Formula & Symmetry & Case & Theory & Calculated band gap [eV] & measured \\
\hline
hexagonal ordered Sc$_{0.5}$In$_{0.5}$N & P$\bar{6}$m2 & - & rev-vdW-DF2 & 0.29 & - \\
HfSiO4 & F-43m & - & HSE03 & 6.06 & HfSiO4 (amorphous): band gap = 6.0 eV \\
wurtzite CdSe & - & - & GGA-PBEsol & 0.54 & band gap = 1.74 eV (hexagonal) \\
monoclinic HfN$_{4}$Si$_{2}$ & Pm & - & PBE0@PBE & 4.45 & - \\
tetragonal BiCuInZr & P4/nmm & under biaxial strain of -1% in the (001) plane & GGA-PBE & 0.00 & - \\
tetragonal ordered ZnS$_{0.5}$Se$_{0.5}$ & P$\bar{4}$m2 & under biaxial strain of +2.4% in the (110) plane & GW (G0W0 from PBEsol) & 2.17 & - \\
cubic HfO2 & Fm-3m & - & revPBE & 3.95 & HfO2 (phase not stated): band gap = 5.65 eV (indirect) \\
tetragonal Ba$_{2}$Hf$_{3}$O$_{9}$Sr & P4mm & in the Ba$_{2}$SrTi$_{3}$O$_{9}$ lattice & PW91 & 3.64 & - \\
InP & P63mc & on the lattice of InAs & WC & 0.00 & InP (P63mc): band gap = 1.42 eV (nanostructure, 300 K, photoluminescence) \\
Li7TaO6 & R3 & - & GGA-PBE & 4.51 & - \\
TiMoRu3Ni3 & P4mm & - & BLYP & 0.00 & - \\
trigonal C$_{3}$Ge$_{2}$Si$_{4}$Ta & P3m1 & at p = 0.5 GPa & r²SCAN & 0.00 & - \\
monoclinic N$_{2}$OSiTi & Cc & - & GGA-PBE & 2.43 & - \\
MoS2 & - & sheet & r²SCAN & 1.68 & - \\
orthorhombic CoNiSi$_{2}$ & Pmn2$_{1}$ & under biaxial strain of -1% in the (001) plane & r²SCAN & 0.00 & - \\
monoclinic Cu$_{3}$PS$_{4}$ & Pm & under biaxial strain of +0.8% in the (001) plane & GGA-PBEsol & 0.00 & - \\